Simulation summary

HfTe$_2$ [#186], biaxial ε$_∥$ = -2%, (0001) plane
functional: rVV10
mean atomic volume: 31.0 A^3/atom

Al$_4$InP$_4$As [#160]
functional: r²SCAN
mean atomic volume: 22.0 A^3/atom

Sn$_2$SiGeSe$_6$ [#146]
functional: GGA-PBEsol
mean atomic volume: 24.1 A^3/atom

AgCsCl$_2$ [#166]
functional: MACE-MPA-0 (machine-learned potential)
mean atomic volume: 48.6 A^3/atom
measured: AgCsCl2 (Cmcm): volume = 29.84 Å³/atom (diffraction)

kawazulite (Bi$_2$Te$_2$Se), uniaxial strain ε = -3% along [1-100]
functional: rVV10
mean atomic volume: 33.7 A^3/atom

Pt$_3$B [#182]
functional: PET-OMAD-S (machine-learned potential)
mean atomic volume: 13.5 A^3/atom

alpha-cristobalite GaPO$_4$
functional: vdW-DF
mean atomic volume: 13.9 A^3/atom
measured: volume = 13.89 Å³/atom (diffraction)

Al$_4$In$_2$N$_3$Sb$_3$ [#156]
functional: GGA-PBEsol
mean atomic volume: 20.4 A^3/atom